rhombohedral cadmium(II) chloride (CdCl2) (space group R-3m, #166), neutral V_Cd, simulation box of 48 atoms | r2SCAN+D3(BJ) | cell spin magnetic moment 2 μB | largest local magnetic moment (spin contribution) 0.213 μB
TaGe2 (space group P6222), (0001) surface, 9.0 Å film | PBE (remark: doubtful: it includes the strain energy of another functional's geometry) | specific surface energy 1.72 J m-2
rhombohedral InGaNAs (11-20) (space group R3m, #160), d_slab = 7.6 Å | PBE | average distance from each atom to its closest neighbor 2.105 angstrom | film thickness (nucleus to nucleus) 6.801 angstrom | smallest interatomic separation 1.872 angstrom
orthorhombic Cs2ZrPAs (010) (space group Immm, #71), d_slab = 8.0 Å | RPBE | computed band gap 0.00 eV
tetragonal NiAgCu2Al2 intermetallic (space group P4mm, #99), (110) surface, d_slab = 8.6 Å | PBE | computed band gap 0.00 eV
Cr2O3 (space group R-3c) | PBEsol | unit-cell parameter a 4.848 angstrom | lattice constant c 13.74 angstrom; vs experiment: a = 4.959, c = 13.593 Å (powder XRD)
monoclinic hafnium tantalum selenide (HfTaSe4) (space group C2/m, #12), 2D sheet, thickness of 2 layers | PBE (remark: doubtful) | D(E) averaged from about 0.2 eV below to about 0.2 eV above E_F 0.388 states/eV per atom
beta-cesium chromium trichloride | r2SCAN (remark: not the ground state) | V/N 28.5 A^3/atom; vs experiment: CsCrCl3 (P63mc): volume 28.38 Å³/atom (diffraction)